formula	symmetry	system	method	remark	result	experiment
Ti3SO5	P31m	-	r²SCAN+D3(BJ)	-	density 3.392 g/cm³; mean distance to the nearest neighbour 2.009 Å; lattice constant a 5.259 Å; lattice constant c 5.225 Å; mean distance from S to its 3 nearest neighbours 2.424 Å; mean distance from O to its 3 nearest neighbours 1.963 Å	-
Ag₂MgSr₃	P4/mmm	-	DFT (LDA)	-	density of states within about 0.2 eV of the Fermi level 0.920 states/eV per atom	-
BaTa2O6	P4/mmm	-	DFT-PBEsol	-	elastic constant C33 391.4 GPa; elastic constant C44 58.87 GPa; Poisson's ratio (Hill average) 0.299; longitudinal speed of sound in a polycrystal 6.596 km/s; transverse speed of sound in a polycrystal 3.530 km/s; elastic Debye temperature 486.2 K	-
SnCu₃	I4/mmm	-	r²SCAN+rVV10	-	volume 14 Å³/atom	SnCu3 (Cmcm): volume = 14.27 Å³/atom (293 K, diffraction)
SnBa₂S₃	P3̄m1	-	DFT (LDA)	-	elastic Debye temperature 259.0 K	-
Ni₂BaP₂	I4/mmm	at 1.5 GPa	DFT-r2SCAN	-	lattice constant a 3.889 Å; lattice constant c 11.92 Å; density 5.832 g/cm³; mean distance to the nearest neighbour 2.448 Å; shortest distance from Ba to its first shell of neighbours 3.343 Å; longest distance from Ba to its first shell of neighbours 4.062 Å	Ni2BaP2 (I4/mmm) at ambient pressure: a = 3.947, c = 11.82 Å
PtPd₅V₂	I4/mmm	-	DFT-HSE06	not the ground state	elastic constant C13 138.1 GPa; elastic constant C33 260.4 GPa; elastic constant C44 106.5 GPa; largest spin moment on one atom 1.860 μB; Poisson's ratio (Hill average) 0.296; longitudinal speed of sound in a polycrystal 4.864 km/s	-
Al₂CuLiS₄	I4̄	-	PET-MAD-S 1.6 (machine-learned potential)	-	elastic constant C44 41.71 GPa; Poisson's ratio (Hill average) 0.297; longitudinal speed of sound in a polycrystal 6.131 km/s; transverse speed of sound in a polycrystal 3.295 km/s; elastic Debye temperature 410.6 K	-